Simulation summary

formula & symmetry & expt. & method & result \\
\hline
Sc2ZrIn & P4/mmm & - & DFT (r2SCAN) & formation energy -0.32 eV per atom \\
SrPdZn4 & Pmma & - & DFT (r2SCAN) & interband ε2 (3 eV) 7.5; interband ε2 (5 eV) 4.2 \\
Fe$_{6}$Pd$_{5}$Au intermetallic & Immm & - & DFT (r2SCAN) & formation energy -0.09 eV per atom \\
yttrium zinc rhodium oxide (Y$_{2}$ZnRhO$_{6}$) & P2$_{1}$/c & - & DFT (r2SCAN) & mean spins with what they induce (Rh) 1 μB \\
copper manganese sulfide (CuMnS$_{2}$) & Pmma & - & DFT (r2SCAN) & resistivity times mean free path along worst axis 43.1 ×10⁻¹⁶ Ω m²; spin polarisation of current 95 % \\
La$_{3}$Pd$_{2}$Al$_{4}$ intermetallic & C2/m & - & DFT (r2SCAN) & resistivity times mean free path along worst axis 23.8 ×10⁻¹⁶ Ω m² \\
lead uranium sulfide Pb2US4 & Pbam, #55 & - & r2SCAN+rVV10 & electrons per atom (filled shells, Pb 6s) 1.9; band centre from the valence band top (filled shells, Pb 6s) -7.58 eV; electrons per atom (filled shells, Pb 6p) 1.4; electrons per atom (filled shells, U 6d) 2.3; electrons per atom (filled shells, U 5f) 2.9; band centre from the valence band top (filled shells, U 5f) -0.83 eV \\
MgNiSn2 & Cmcm & - & DFT (r2SCAN) & states at Fermi level with spin-orbit coupling 0.37 per eV per atom \\
FrI2F & P4/mmm, #123 & - & r2SCAN+rVV10 shifted to the HSE06 gap & refractive index at 589 nm (across c) 1.74; refractive index at 589 nm (along c) 2.75 \\
MoNi$_{2}$Au intermetallic & P4/mmm & - & DFT (r2SCAN) & reflectance (450 nm) 61 %; reflectance (550 nm) 63 %; reflectance (633 nm) 61 %; reflectance (650 nm) 61 % \\
ordered Bi$_{2}$Te$_{0.5}$S$_{2.5}$ & C2/m & - & r2SCAN+rVV10 & field gradient Vzz (Te) -19.4 ×10²¹ V/m²; field gradient's asymmetry (Te) 0.93 \\
rubidium potassium plutonium chloride (RbKPuCl$_{6}$) & Cc & - & r2SCAN+U & site moments (Pu) 3.86 μB \\
lanthanum aluminum oxide (La$_{3}$Al$_{5}$O$_{12}$) & Ia$\bar{3}$d & - & r2SCAN + spin-orbit coupling & valence spin splitting 0.00 meV; valence spin splitting coefficient α 0.00 eV Å; conduction spin splitting 0.00 meV; conduction spin splitting coefficient α 0.00 eV Å \\
rubidium plutonium chloride (RbPuCl$_{5}$) & C2/c & - & r2SCAN+rVV10 & calculated band gap 0.96 eV \\
AuSbSe & Pc & - & r2SCAN+rVV10 shifted to the HSE06 gap & refractive index at long wavelengths 4.07; electronic permittivity 16.6; refractive index at 589 nm 4.80; birefringence at long wavelengths 0.870; birefringence at 589 nm 1.828; onset of direct absorption at 1 per μm 0.84 eV \\
LaRhGa intermetallic & Pnma & - & DFT (r2SCAN) & unscreened plasma energy of free electrons 2.87 eV; least unscreened plasma energy over polarisations 2.66 eV; lowest plasmon 12.55 eV; sunlight absorbed by an opaque piece 46 %; daylight through a 10 nm film 21 %; width of hyperbolic range 0.00 eV \\
Ce$_{4}$O$_{4}$Br$_{3}$Cl & Amm2 & - & r2SCAN+rVV10 & electron mass (along a) 1.5 m_e; electron mass (along b) 1.6 m_e; electron mass (along c) 4.3 m_e \\
K2CeScS4 & P2/m & - & r2SCAN+rVV10 & effective density of valence states at 300 K 1.2e+21 per cm³; distance to the next valence band of its spin 1.95 eV; distance to the valence top of the other spin 1.99 eV \\
silver bromide (Ag$_{5}$Br$_{6}$) & C2/m & - & r2SCAN+rVV10 & volume 24.6 Å³ per atom \\
thiospinel FeIn$_{2}$S$_{4}$ & - & FeIn2S4 (alloy, Fd-3m): band gap = 1.38 eV (300 K, optical transmission) & hybrid DFT (HSE06) & calculated band gap 1.63 eV \\
Sr2Pt2GaAl & Ibam & - & DFT (r2SCAN) & absorption of a small sphere in water (400 to 700 nm) 26 μm²/μm³; absorption of a small sphere in water (700 to 1350 nm) 5.0 μm²/μm³ \\
Pd4Au3Sb2 & C2/m & - & DFT (r2SCAN) & nearest neighbours (Au–Au) 2.71 Å; nearest neighbours (Pd–Sb) 2.72 Å; nearest neighbours (Pd–Au) 2.85 Å \\
Rh$_{3}$Al$_{16}$ intermetallic & Ccce & - & DFT (r2SCAN) & electrons per atom (filled shells, Rh 4d) 8.5; band centre from the Fermi level (filled shells, Rh 4d) -3.85 eV; electrons per atom (filled shells, Al 3p) 2.1; band centre from the Fermi level (filled shells, Al 3p) -4.01 eV \\
InVCl$_{2}$F & P4/mmm & - & r2SCAN+U shifted to the HSE06 gap & refractive index at long wavelengths 2.06; electronic permittivity 4.26; refractive index at 589 nm 2.16; birefringence at long wavelengths 0.010; birefringence at 589 nm 0.014; onset of direct absorption at 1 per μm 2.93 eV \\